Simulation summary

With DFT-LDA, we obtain for Ba [Im-3m] (+1.5% biaxial strain in the (001) plane) a mean atomic volume of 54.9 Å3/atom. Experimentally, unstrained Ba (Im-3m) has a volume of 63.44 Å³/atom (300 K, diffraction).
Calculations on BaHf₂As₂ [I4/mmm] with HSE yield a mean atomic volume of 26.0 Å3/atom.
Calculations on Al5P2AsSb2 [I-4m2] with HSE yield a mean atomic volume of 24.3 Å3/atom.
With r²SCAN, we obtain for BaSiF6 [Fm-3m] a mean atomic volume of 19.6 Å3/atom. In the lab, BaSiF6 (R-3m) shows a volume of 13.08 Å³/atom (diffraction).
With PBEsol+D3, we obtain for ZnO2 [Pa-3] (+1% biaxial strain in the (110) plane) a mean atomic volume of 9.6 Å3/atom.
Calculations on HfTeH₂ [Pmn2₁] with GGA-PBEsol yield a mean atomic volume of 13.3 Å3/atom.
Calculations on SrSiO₃ [R3̄] with DFT-LDA yield a mean atomic volume of 11.3 Å3/atom. In the lab, SrSiO3 (C2/c) shows a volume of 14.87 Å³/atom (293 K, diffraction).
Calculations on Nb₂Ta₂GeSi [P4mm] with optB86b-vdW yield a mean atomic volume of 17.0 Å3/atom.